First-principles data

According to mBJ, Cr2Ta2O11 (space group R-3m) has a computed minimum direct gap minus fundamental gap with the modified Becke–Johnson potential of 0.00 eV.

According to r2SCAN, L10-ordered AuFe has a computed band gap E$_{g}$ of 0.00 eV.

According to r2SCAN, tetragonal Ni$_{8}$Si (space group I4/mmm) has a bulk modulus of 224 GPa.

At the r2SCAN level, Rh2MnAl (space group Fm-3m) shows a net magnetization of 0.00 μB/atom.

According to HSE06, orthorhombic TaCu$_{3}$Te$_{2}$Se$_{2}$ (space group Cmm2) has a computed band gap E$_{g}$ of 1.82 eV.

According to an optimally tuned hybrid with spin-orbit coupling, orthorhombic ZnBa$_{2}$As$_{2}$ (space group Ibam) has a computed band gap E$_{g}$ of 1.24 eV.

According to r2SCAN, orthorhombic SnCo$_{5}$Fe$_{2}$ (space group Pbam) has a net magnetization of 1.78 μB/atom.

According to r2SCAN, a (112)-oriented tetragonal In$_{3}$Pd$_{12}$Ta surface (space group P4/mmm) has a surface formation energy of 1.62 J/m².

At the r2SCAN level, monoclinic Ga$_{9}$Ni$_{13}$ (space group C2/m) shows a formation energy per atom of -0.38 eV atom⁻¹.

According to r2SCAN, monoclinic nickel(II) pyrovanadate (space group P2$_{1}$/c) has a volume per atom of 11.2 Å3/atom. When it is measured, the volume is 11.33 Å³/atom (diffraction).

At the r2SCAN level, a (010)-oriented orthorhombic AlNbHf$_{2}$ surface (space group Cmcm) shows a work function of 4.56 eV.

According to r2SCAN+rVV10, Hg5TeSe4 (space group P3m1) has a degree of flatness of the equilibrium particle shape of 1, a surface area fraction of the dominant form on the equilibrium crystal shape of 35 % and an area-averaged γ of the equilibrium crystal shape (ECS) of 0.30 J/m².

According to BEEF-vdW, on RPBE's structures, a (0001)-oriented hexagonal PdLi surface (space group P$\bar{6}$m2) (slab: large) has an E$_{ads}$(S) from BEEF-vdW of -2.70 eV.

At the PBEsol level, Hf4CoAg (space group P4/mmm) shows an elastic shear modulus of 60 GPa and a Young's modulus (Y) of 156 GPa.

At the HSE06 level, clinohedrite (CaZnSiO$_{4}$·H$_{2}$O) shows a computed smallest valence-to-conduction band separation at the same k-point of 5.61 eV.

At the r2SCAN level, cubic Zr$_{31}$GeN$_{32}$ (space group Pm$\bar{3}$m) shows a volume per atom of 12.1 Å3/atom.